Computed values

Task: estimate the PBE+D4 result for Sr [Im-3m].
Answer: N(E) within ~0.2 eV of E_F 1.380 states/eV per atom, C11 11.28 GPa, C12 12.05 GPa and C44 9.36 GPa

Q: What does r2SCAN meta-GGA give for RuCu₂ [#225] (remark: doubtful)?
A: The N(E) within ~0.2 eV of E_F is 0.450 states/eV per atom and the spin polarization P close to the Fermi level is -47.93 %.

Q: What does DFT-LDA give for ordered Sn₀.₃₇₅Si₀.₆₂₅ [#160] (+2.4% (0001) biaxial strain, out-of-plane dimension fixed)?
A: The N(E) within ~0.2 eV of E_F is 0.034 states/eV per atom and the average in-plane normal stress (+ tensile, − compressive) is 3.703 GPa.

Q: What does r2SCAN+rVV10 give for ScBN₂ [#187]?
A: The N(E) within ~0.2 eV of E_F is 0.431 states/eV per atom and the mean carrier speed at the Fermi energy is 1.809 10⁵ m/s.

Q: What does RPBE give for NiAg₂In [#156] (P = 8 GPa)?
A: The N(E) within ~0.2 eV of E_F is 0.564 states/eV per atom and the mean carrier speed at the Fermi energy is 5.345 10⁵ m/s.

Q: What does r2SCAN meta-GGA give for HfNbCN [#160] (lattice fixed to that of HfWCN)?
A: The N(E) within ~0.2 eV of E_F is 0.311 states/eV per atom and the mean carrier speed at the Fermi energy is 7.057 10⁵ m/s.

Task: estimate the DFT (PBE) result for Ni₃Cu₃Sn₂ [#25] (under biaxial strain of +1% in the (001) plane).
Answer: N(E) within ~0.2 eV of E_F 0.549 states/eV per atom and energy difference ΔE with respect to the unstrained lattice 1.277 meV per atom

Q: What does DFT (PBE) give for Hf2ZrVN4 [Pmm2] (remark: doubtful)?
A: The N(E) within ~0.2 eV of E_F is 0.467 states/eV per atom.

Task: estimate the DFT-LDA result for tetrataenite (NiFe) (under uniaxial strain of +1.5% in the [001] direction, other dimensions fixed).
Answer: N(E) within ~0.2 eV of E_F 0.703 states/eV per atom, mean carrier speed at the Fermi energy 4.119 10⁵ m/s, spin polarization P close to the Fermi level -34.80 % and largest atomic spin magnetic moment 2.571 μB
Experiment gives unstrained NiFe (alloy, Fm-3m) an ordered moment of 2.6 μB (for Fe, neutron diffuse scattering).

Q: What does r2SCAN meta-GGA give for hcp nickel [#194]?
A: The N(E) within ~0.2 eV of E_F is 1.503 states/eV per atom, the spin polarization P close to the Fermi level is -80.55 % and the largest atomic spin magnetic moment is 0.696 μB.
Experiment gives Ni (Fm-3m) an ordered moment of 0.6 μB (for Ni, reduced to saturation at 0 K).

Q: What does SCAN give for β-calcium?
A: The N(E) within ~0.2 eV of E_F is 1.530 states/eV per atom and the mean carrier speed at the Fermi energy is 3.947 10⁵ m/s.

Q: What does DFT (PBE) give for InGaNAs [P3m1] (+3% uniaxial strain along [0001], other dimensions held)?
A: The N(E) within ~0.2 eV of E_F is 0.123 states/eV per atom.

Task: estimate the AM05 result for ZrCS [#12] (under biaxial strain of +1% in the (001) plane).
Answer: N(E) within ~0.2 eV of E_F 0.231 states/eV per atom

Task: estimate the DFT (PBE) result for LaYCo₄P₄ [#12] (under biaxial strain of -2% in the (001) plane).
Answer: N(E) within ~0.2 eV of E_F 0.458 states/eV per atom, spin polarization P close to the Fermi level -0.87 %, largest atomic spin magnetic moment 0.720 μB and average in-plane normal stress (+ tensile, − compressive) -6.067 GPa

Task: estimate the DFT-LDA result for ordered Cd₀.₁Zn₀.₉ [#38] (under biaxial strain of +1.5% in the (001) plane) (remark: doubtful: the k-mesh, or the interpolation on it, may be too coarse).
Answer: N(E) within ~0.2 eV of E_F 0.271 states/eV per atom

Task: estimate the r2SCAN meta-GGA result for MgAl3 [Cmmm] (-3% biaxial strain in the (001) plane).
Answer: N(E) within ~0.2 eV of E_F 0.346 states/eV per atom and average in-plane normal stress (+ tensile, − compressive) -4.928 GPa